Computed values

Compound & Symmetry & Case & Functional & Remark & Result & experiment \\
\hline
HgBrI & Cmc21 & at 2 GPa & HSE06+D3 & - & unit cell dimension a 4.344 Å; b-axis length 7.176 Å; unit cell dimension c 12.65 Å; ρ 6.862 g/cm^3; d_min(I–first shell) 2.643 Å; longest I–neighbour distance in the first coordination sphere 2.643 Å & - \\
Y3In3ZrTe8 & R-3m & - & PBEsol & - & elastic constant C44 28.71 GPa; ν_VRH 0.189; longitudinal wave velocity of the polycrystalline aggregate 3.132 km s⁻¹; polycrystalline transverse sound velocity 1.939 km s⁻¹; Debye temperature from elastic wave velocities 199.1 K & - \\
TiGe & Cmmm, #65 & - & LDA & - & ΔEf -0.56 eV per atom & - \\
Ni8Al & I4/mmm & - & r2SCAN & - & polycrystalline transverse sound velocity 3.427 km s⁻¹; Debye temperature from elastic wave velocities 516.6 K & - \\
C₄₆H₅₄Si₂ & P-1, #2 & at 2 GPa & HSE06+D3(BJ) & - & V/N 8.2 Å³/atom & C46H54Si2 (P-1) at ambient pressure: volume = 9.48 Å³/atom (123 K, diffraction) \\
GaZnMg & P6₃/mmc, #194 & - & PET-OMat-S (machine-learned potential) & - & lowest optical phonon frequency at Γ (imaginary shown as negative) -45.71 cm⁻¹ & - \\
MoCrSi₂C₄ & P3m1, #156 & - & PET-OMat-S (machine-learned potential) & - & lowest optical phonon frequency at Γ (imaginary shown as negative) 49.34 cm⁻¹ & - \\
Ti5C4O & R-3m & - & r2SCAN & - & unit cell dimension a 3.058 Å; unit cell dimension c 37.43 Å; ρ 4.985 g/cm^3; nearest-neighbor distance averaged over all atoms 2.122 Å & - \\
Au₃Co₂Ti₃ & P-62m, #189 & - & WC & - & DOS near EF (about ±0.2 eV) 0.757 states/eV per atom & - \\
AlNiRhMn & Pmmm, #47 & - & HSE06 & doubtful: it relaxed to a cell whose proportions differ from the given one's by over 8% & magnetic moment per atom 1.28 μ_B/atom & - \\
Sn₃CoAgAu₇ & Imm2, #44 & - & r2SCAN & - & largest local magnetic moment (spin contribution) 1.954 μB & - \\
HgPbSe₂ & Pmc2₁, #26 & - & PBEsol & without LO-TO splitting & highest phonon wavenumber at q = 0 (without LO–TO splitting) 182 cm⁻¹ & - \\